DFT results

## FePd in #166
PBEsol results
electronic DOS in a window of about ±0.4 eV centered on the Fermi energy: 0.922 states/eV per atom
spin polarization P close to the Fermi level: -62.20 %
maximum site-projected spin moment: 2.832 μB
observed: FePd (CuAuI type, P4/mmm): ordered moment 2.85 μB (for Fe)

## HfTaNb4N6 in #38, neutral Nb vacancy defect (site 1 of 4), 24 atoms per supercell
PBE results
electronic DOS in a window of about ±0.4 eV centered on the Fermi energy: 0.280 states/eV per atom

## MgSc4CdAl2 in R-3m, neutral Sc-on-Al antisite, 32-atom cell
PBE results
electronic DOS in a window of about ±0.4 eV centered on the Fermi energy: 0.886 states/eV per atom

## Fe3Ge in Pm-3m
LAK results
electronic DOS in a window of about ±0.4 eV centered on the Fermi energy: 0.378 states/eV per atom
spin polarization P close to the Fermi level: -3.09 %
maximum site-projected spin moment: 2.723 μB
observed: ordered moment 2.2 μB (for Fe, magnetization and Mossbauer spectroscopy)